| Compound | Symmetry | Case | Functional | Result | measured |
|---|---|---|---|---|---|
| Sc3RhGa2 | P4/mmm | - | PBEsol+DMFT | maximum PM-phase persistent d-shell moment 0.067 Bohr magnetons; maximum short-time (τ = 0) d-shell moment 1.218 Bohr magnetons; mass enhancement m*/m 1.035 | - |
| vanadium(II) sulfide | Cm, No. 8 | on the lattice of NbS | r2SCAN meta-GGA | theoretical band gap E_g 0.00 eV | - |
| Mo4Nb3V | P4/mmm, No. 123 | - | HSE06 hybrid DFT | DOS within ~0.2 eV of E_F 0.552 states/eV per atom | - |
| β-strontium carbodiimide | - | - | PET-MAD-S 1.6 (machine-learned potential) | atomic volume 17.3 Å3/atom | volume 17.12 Å³/atom (293 K, diffraction) |
| Br2CdI2Pb | C2/m, No. 12 | +2.25% shear strain between [010] and [001] | rVV10 | lowest ω_opt(Γ) (< 0 if imaginary) 29.45 cm⁻¹ | - |
| orthorhombic lanthanum scandium oxide | - | -1.2% uniaxial strain along [010] | r²SCAN+D3(BJ)-ATM | atomic volume 13.2 Å3/atom | unstrained LaScO3 (Pnma): volume 13.31 Å³/atom (diffraction) |
| Ru3Si2W | P4/mmm, No. 123 | - | DFT (PBEsol) | intrinsic resistivity at 300 K 15.7 uOhm cm | - |
| Co2SnZr | I4/mmm, No. 139 | - | HSE06 hybrid DFT | DOS within ~0.4 eV of E_F 0.334 states/eV per atom; spin polarization near the Fermi level -42.37 %; max. atomic spin moment m_s 1.527 Bohr magnetons | - |